Calculated properties

With PBE, we obtain for Hf3Si2 (P63/mmc) a cell volume per atom of 21.7 Å³/atom.
Calculations on HfO6Sr2Ti (Amm2) (Amm2 starting geometry) with r2SCAN yield a cell volume per atom of 13.1 Å³/atom.
With PBE, we obtain for Cd2Hg2SeTe3 (Cm) a cell volume per atom of 35.0 Å³/atom.
Calculations on GeO3Ti (P4mm) with r²SCAN+SOC yield a cell volume per atom of 12.6 Å³/atom.
Calculations on AlHfN3Ti3 (P-6m2) ([11-20] axis strained uniaxially by -2%) with PBEsol yield a cell volume per atom of 11.6 Å³/atom.
With PBE+D3(BJ), we obtain for As2CuIn3Se2 (P-4m2) ([110] axis strained uniaxially by +3%) a cell volume per atom of 26.7 Å³/atom.
Calculations on HfTaSnS6 (P3m1) (at 4 GPa) with PBE+D3(BJ) yield a cell volume per atom of 19.2 Å³/atom.
Calculations on S8VW3 (Pmm2) with PBE+D3(BJ) yield a cell volume per atom of 17.1 Å³/atom.
With MACE-MPA-0 (machine-learned potential), we obtain for O3-type CoNaO2 a cell volume per atom of 10.0 Å³/atom.
Calculations on Al3Ga3N5Sb (P3m1) with PBE yield a cell volume per atom of 13.8 Å³/atom.
With PBE, we obtain for ordered Ga0.75Al0.25As (P3m1) a cell volume per atom of 23.9 Å³/atom.
Calculations on S3SeTe2Zn6 (P3m1) with PBEsol yield a cell volume per atom of 22.5 Å³/atom.
Calculations on AuCuSn2 (Pmma) with RPBE yield a cell volume per atom of 22.3 Å³/atom.
Experimentally, KNO3 (R3m) has a volume of 15.53 Å³/atom (298 K, diffraction). With PBE, we obtain for KNO3 (Pmmn) (P21/c before relaxation) a cell volume per atom of 14.8 Å³/atom.
With PBE, we obtain for ordered AlP0.25Sb0.75 (Pmm2) (-1% (001) biaxial strain) a cell volume per atom of 27.3 Å³/atom.
Calculations on AgPtRu3 (R3m) with PET-OMAD-S (machine-learned potential) yield a cell volume per atom of 14.3 Å³/atom.
In experiments on unstrained S3Sb2 (Pnma), the volume is 24.38 Å³/atom (293 K, diffraction). With PBE+D3(BJ), we obtain for S3Sb2 (R-3m) (+1.5% (0001) biaxial strain) a cell volume per atom of 23.9 Å³/atom.
With r2SCAN, we obtain for Pb2CGe (Cm) a cell volume per atom of 23.9 Å³/atom.
Calculations on ordered W0.5Mo0.5O3 (Cmmm) (at 15 GPa) with r2SCAN yield a cell volume per atom of 13.9 Å³/atom.
With PET-MAD-S 1.6 (machine-learned potential), we obtain for AgF6Na2Sc (Fm-3m) a cell volume per atom of 16.1 Å³/atom.
In the lab, unstrained C2Y (I4/mmm) shows a volume of 13.95 Å³/atom (diffraction). Calculations on tetragonal C2Y (+3% (100) biaxial strain) with MACE-MPA-0 (machine-learned potential) yield a cell volume per atom of 14.6 Å³/atom.
With PBEsol, we obtain for Ga3Al2Sb5 (R3m) (+1.5% uniaxial strain along [1-100]) a cell volume per atom of 29.1 Å³/atom.
Calculations on In2SbAs (F-43m) with PBEsol yield a cell volume per atom of 31.1 Å³/atom.
In experiments on HgTe (F-43m), the volume is 33.85 Å³/atom (diffraction). Calculations on cubic HgTe (F-43m) with PBE+D3(BJ) yield a cell volume per atom of 35.7 Å³/atom.
With PBE, we obtain for MoSi6TaV (P2) (+1.2% (001) biaxial strain) a cell volume per atom of 14.0 Å³/atom.
Calculations on Hf3Ti3N4O6 (Cm) (+2.4% biaxial strain in the (001) plane) with PBEsol yield a cell volume per atom of 12.9 Å³/atom.
With r2SCAN, we obtain for AgC2ZnZr (I-4m2) (-2.4% (001) biaxial strain) a cell volume per atom of 18.3 Å³/atom.
Calculations on gamma-HTi (P42/mmc) (at 2.5 GPa) with LDA yield a cell volume per atom of 9.3 Å³/atom.
With PBEsol, we obtain for MoRuV2 (Fm-3m) (at 4.5 GPa) a cell volume per atom of 13.3 Å³/atom.
Experimentally, Cu (Fm-3m) at ambient pressure has a volume of 11.81 Å³/atom (diffraction). With PBE+D3(BJ), we obtain for fcc Cu (at 16 GPa) a cell volume per atom of 10.4 Å³/atom.
Experimentally, PbZrO3 (Pbam) at ambient pressure has a volume of 14.27 Å³/atom (100 K, diffraction). Calculations on cubic PbZrO3 (Pm-3m) (at 2 GPa) with PET-OMat-S (machine-learned potential) yield a cell volume per atom of 14.5 Å³/atom.
As measured, C (Fd-3m) has a volume of 5.67 Å³/atom (diffraction). With Tersoff (force field), we obtain for C (P43212) a cell volume per atom of 5.7 Å³/atom.